Computed values

optB88-vdW run on hexagonal Ge3La5 (#193) finished: formation energy = -0.7 eV/atom
r²SCAN+D4 run on rock salt NZr finished: formation energy = -2.0 eV/atom; vs experiment: formation enthalpy = -1.894 eV/atom (B1)
BEEF-vdW run on orthorhombic La3LuSe6 (#58) finished: formation energy = -2.0 eV/atom
revTPSS run on BIBO (B3BiO6) finished: formation energy = -2.1 eV/atom
r²SCAN+D4 run on spinel Cr2S4Zn finished: formation energy = -1.1 eV/atom
PBE+D3 run on pyrochlore O7Ti2Yb2 finished: formation energy = -3.1 eV/atom
r²SCAN0 run on orthorhombic Ge3NaP3 (#26) finished: formation energy = -0.2 eV/atom
optB88-vdW run on stannite CdCu2Se4Sn (#121) finished: formation energy = -0.4 eV/atom
vdW-DF2 run on rhombohedral CsIO3 (#160) finished: formation energy = -1.1 eV/atom; vs experiment: CsIO3 (phase not stated): formation enthalpy = -525.9 kJ/mol (298 K)
SCAN run on CsCl-type LuPd (Pm-3m) finished: formation energy = -1.0 eV/atom
vdW-DF2 run on orthorhombic Cs2Ge3Se8Zn (#19) finished: formation energy = -0.7 eV/atom
r²SCAN+D3 run on cubic As2Pt (#205) finished: formation energy = -0.6 eV/atom; vs experiment: formation enthalpy = -175.7 kJ/mol (powder, 298 K, torsion effusion decomposition pressures)
revPBE run on tetragonal Ba2Cl2Cu3O4 (#139) finished: formation energy = -1.4 eV/atom
MS2 run on Tl3PS4 (Pnma) finished: formation energy = -0.4 eV/atom
rev-vdW-DF2 run on ThCr2Si2-type As2BaPd2 (#139) finished: formation energy = -0.8 eV/atom
revPBE+D3 run on spinel ZnFe2O4 (Fd-3m) finished: formation energy = -1.2 eV/atom; vs experiment: formation enthalpy = -1171.6 kJ/mol (298 K)
vdW-DF-cx run on Cu3Au-type Pt3Sc finished: formation energy = -1.1 eV/atom; vs experiment: formation enthalpy = -380 kJ/mol
B3LYP run on trigonal Mg4Nb2O9 (#165) finished: formation energy = -3.1 eV/atom; vs experiment: formation enthalpy = -4424 kJ/mol (powder, DSC heat of reaction of MgO with Nb2O5)
DFT (r2SCAN) run on γ′-Fe4N (Pm-3m) finished: formation energy = 0.0 eV/atom; vs experiment: formation enthalpy = -11.088 kJ/mol (298 K)
revPBE+D3 run on monoclinic LiNb3O8 (#14) finished: formation energy = -2.5 eV/atom
vdW-DF3-opt2 run on cubic B6Y (#221) finished: formation energy = -0.4 eV/atom
B3LYP run on willemite-type GeO4Zn2 finished: formation energy = -1.8 eV/atom
r²SCAN+rVV10 run on monoclinic CoLi3MnNiO6 (#5) finished: formation energy = -1.9 eV/atom
B3LYP run on NaAsS2 (P21/c) (remark: it relaxed far from the starting structure) finished: formation energy = -0.7 eV/atom